DFT results

ordered Ge$_{0.5}$Si$_{2.5}$N$_4$ [Pm], biaxially strained by +3% in the (001) plane / GGA-PBEsol / average electron effective mass: 0.48 m0
zinc-blende InSb [F-43m], -1% uniaxial strain along [110] / GGA-PBE / volume per atom: 36.4 Å^3/atom; vs lab value: unstrained InSb (F-43m): volume 33.85 Å³/atom (diffraction)